Calculated properties

According to r²SCAN+rVV10, Mg3Se2S (Cmc21) has a formation energy per atom of -1.5 eV atom⁻¹. At the r2SCAN level, La5NSe4(151) (C2/m) shows a specific surface energy of 0.6 J m-2. According to r²SCAN+rVV10, GdGe15ITe31 (P1) has a ρ of 5.44 g cm⁻³, a decomposition energy (negative if stable) of 63 meV/atom and an E_coh of 3.09 eV atom⁻¹. According to r2SCAN, O7Sn3Zn(-143) (P-1) has a specific surface energy of 1.2 J m-2. At the r2SCAN level, a neutral N vacancy in CoW31N48 (Cm) shows a change in net magnetic moment per vacancy of 0.00 Bohr magnetons. According to r²SCAN+rVV10, half-Heusler LiNZn has a V/N of 10 Å³/atom. When it is measured, the volume is 9.67 Å³/atom (diffraction). According to r²SCAN+rVV10, GdH6K2Li (Fm-3m) has a magnetic moment of 0.0 μB/atom. At the HSE06 level, BiBrCa2 (I41/amd) (carriers: holes) shows a HSE06 hole effective mass along the lightest direction of 0.28 m_e, a maximum effective mass of holes over all directions with the HSE06 hybrid functional of 1.42 m_e, an assured valence-band density of states effective mass at the HSE06 level of 0.68 m_e, a Nv*K* for holes (HSE06) of 1.3, an assured HSE06 complexity factor for holes of 1.2 and a smallest HSE06-calculated vertical energy distance from the hole band to the next band near the VB edge of 0.09 eV. According to HSE06, AsMg3N (Pnma) has a computed minimum direct band gap of 2.28 eV and a computed Eg (with SOC) of 2.21 eV. According to r2SCAN, Li8P2Se(015) (Immm) has a specific surface energy of 0.5 J m-2. At the r2SCAN level, Al2Mn2Si(100) (P4/nmm) shows a specific surface energy of 1.7 J m-2. According to PBEsol, TaTe2V3 (C2/m) has a formation energy per atom of -0.2 eV atom⁻¹. According to GW (G0W0@r²SCAN), Ga13In2O24Rh (P1) (start: r²SCAN) has a computed energy band gap of 2.7 eV. At the r2SCAN level, Hf6RuSb2 (P-62m) shows a ρ of 12.45 g cm⁻³, a decomposition energy (negative if stable) of 15 meV/atom, an E_coh of 6.05 eV atom⁻¹ and a DOS at EF of 0.64 per eV per atom. According to r2SCAN, the (01-12) surface of Ni3SeS (R3) (remark: on the first side of (01−12), next to Ni) has a r2SCAN E_act for surface dissociation of NH3 (gas-phase initial state) of 1.37 eV, a r2SCAN activation energy for dissociation of adsorbed NH3 of 2.38 eV, a transition-state energy ETS for dissociative adsorption of NH3 (r²SCAN) of 1.37 eV and a dissociative chemisorption energy of NH3 with fragments on neighbouring sites at the r²SCAN level of 0.87 eV. According to r2SCAN, Y2ReIr3 (R-3m) has a bulk modulus K of 212 GPa. At the r2SCAN level, Li3S8SbZn4(101) (P-4) shows a specific surface energy of 0.5 J m-2. According to HSE06, Cu3Gd11O24SrZr (P1) (remark: the magnetic order is undecided) has a highest magnetic moment on any atom of 6.87 Bohr magnetons, a saturation magnetisation μ_0M_s of 0.15 T and a FM stabilisation energy against the most favourable competing order of -1.8 meV per magnetic atom. According to r2SCAN, AgHgF3 (R3c) has a ρ of 8.34 g cm⁻³, a decomposition energy (negative if stable) of 36 meV/atom and an E_coh of 2.59 eV atom⁻¹. At the r²SCAN+rVV10 level, Bi8InSe12 (P-3m1) shows a ρ of 7.21 g cm⁻³, a decomposition energy (negative if stable) of 51 meV/atom, an E_coh of 3.04 eV atom⁻¹ and a DOS at EF of 0.22 per eV per atom. At the HSE06 (on a learned potential's structures, which DFT didn't relax again where its forces were small, with any size correction from that potential's own relaxations, and in HSE06's lattice) level, β-Ga2O3 (ion: H, by: interstitial, directions: 1) shows a HSE06-calculated migration energy Em of H_i along the easiest route of 0.37 eV. According to r2SCAN, CrMgN4Zn2 (I-42m) has a magnetic moment of 0.0 μB/atom. According to r2SCAN, BeCuKSSe3Ti (Ama2) has a V/N of 24 Å³/atom. At the a learned potential, on slabs that it relaxed and DFT didn't level, K2MgS4Si (I-42m) shows a weighted surface energy ⟨γ⟩ from the Wulff construction (slabs optimised with an ML potential, not with DFT) of 0.40 J m-2, an area fraction of the dominant facet family in the Wulff shape (MLIP-relaxed slabs, no DFT relaxation) of 54 %, an equilibrium morphology flatness from MLFF-optimised slabs without DFT re-optimisation of 1, an equilibrium crystal shape (ECS) elongation from MLFF-relaxed slabs without DFT relaxation of 2.34 and a Wulff shape sphericity (MLIP-relaxed slabs, no DFT relaxation) of 0.85. At the r2SCAN level, HgS3Si(011) (Pnma) shows a specific surface energy of 0.2 J m-2. According to r²SCAN+U+rVV10, FeMn2NbO6 (R3) has a highest magnetic moment on any atom of 4.15 Bohr magnetons, a saturation magnetisation μ_0M_s of 0.00 T and a FM stabilisation energy against the most favourable competing order of -73 meV per magnetic atom. According to HSE06, LaLuO5Ti (Pnma) has a magnetic moment of 0.0 μB/atom. According to r2SCAN, CoNi4Te8 (P-3m1) has a bulk modulus K of 60 GPa. According to r2SCAN, Al5N5O11Re4Zn3 (R3m) has a V/N of 10 Å³/atom. At the r²SCAN+rVV10 level, TlYTeSe (P63mc) shows a magnetic moment of 0.0 μB/atom. At the r²SCAN+rVV10 level, C2FeN2S2 (C2/m) shows a V/N of 16 Å³/atom. Experimentally, it has a volume of 16.92 Å³/atom (10 K, diffraction). According to r2SCAN, ordered Cs0.5Na0.5Ca3SiAs (P2/m) has a V/N of 33 Å³/atom.